We ran r2SCAN+rVV10 on the (100) surface of ZnIn5O8 (space group F-43m) and found that its surface energy σ is 0.95 J m⁻².
When the (001) surface of Ta2Nb6B (space group Cmcm) is calculated with DFT (r2SCAN), the surface energy σ is 2.60 J m⁻².
We ran r2SCAN+rVV10 on Pt₂Se₃S (space group P3̄m1) and found that its net spin moment is 0.00 μB/atom.
We ran Boltzmann equation in r2SCAN+U on TiVO₃ (space group R3c) and found that its wave-like tunneling fraction of the lattice thermal conductivity at 300 K from the Boltzmann transport equation with r2SCAN+U is 2.38 % and its mean relative phonon linewidth at 300 K (BTE, r2SCAN+U) is 1.27 %.
When a (112) slab of scheelite-type calcium molybdenum oxide is calculated with DFT (r2SCAN), the surface energy σ is 0.63 J m⁻².
We ran DFT (r2SCAN) on rubidium bismuth double molybdate (RbBiMo₂O₈) (space group P3̄m1) and found that its G is 11 GPa and its Young's modulus (Y) is 29 GPa.
We ran DFT (r2SCAN) on Pd₅AuGe (space group P4/mmm) and found that its density ρ is 11.96 g/cm³, its E_hull (compound itself excluded from the hull) is 9 meV per atom, its cohesion energy is 4.24 eV atom⁻¹ and its DOS at the Fermi level is 0.36 per eV per atom.
In experiments on Al2SiO5 (Pnma), the band gap is 9.1 eV (single crystal, XPS valence edge plus core-level electron energy loss onset). When Al₂SiO₅ (space group R32) is calculated with hybrid DFT (HSE06), the calculated E_gap is 7.62 eV.